- Al2HgSn in #8: vdW-DF2 (remark: doubtful) average electron speed at the Fermi level 10.07 10⁵ m/s
- AgPtAu2 in #187: LDA (VWN) (remark: doubtful) average electron speed at the Fermi level 9.348 10⁵ m/s
- HfNbN2 in #123: LAK (remark: doubtful) average electron speed at the Fermi level 8.416 10⁵ m/s
- TiCo2Be in #225: PBEsol average electron speed at the Fermi level 3.204 10⁵ m/s
- iron platinum in #221: PBEsol (remark: not the ground state) average electron speed at the Fermi level 3.138 10⁵ m/s, spin polarisation in the vicinity of the Fermi level -81.48 %, stiffness matrix element C11 123.7 GPa, stiffness matrix element C12 267.7 GPa, stiffness matrix element C44 100.4 GPa, largest local spin magnetic moment μ_spin 2.968 μ_B; vs measured: FePt (P4/mmm): ordered moment = 2.8 μB (for Fe)
- Cd3Ti in #225, P = 8 GPa: optB88-vdW average electron speed at the Fermi level 2.858 10⁵ m/s
- AuSbS2 in #99: LDA (VWN) average electron speed at the Fermi level 9.599 10⁵ m/s
- Cd2AgAl in #216: AM05 (remark: doubtful) average electron speed at the Fermi level 12.34 10⁵ m/s
- CoFe in #221, uniaxial strain ∥ [111]: +2%: PBEsol (remark: doubtful) average electron speed at the Fermi level 3.341 10⁵ m/s
- LuIn3 in #221, (001) biaxial strain, ε = -2.4%: LDA (remark: doubtful) average electron speed at the Fermi level 7.028 10⁵ m/s
- ordered AlP0.5As0.5 in #166: LDA (remark: doubtful) average electron speed at the Fermi level 8.002 10⁵ m/s
- Zr2V in #187: PBE (remark: doubtful) average electron speed at the Fermi level 2.526 10⁵ m/s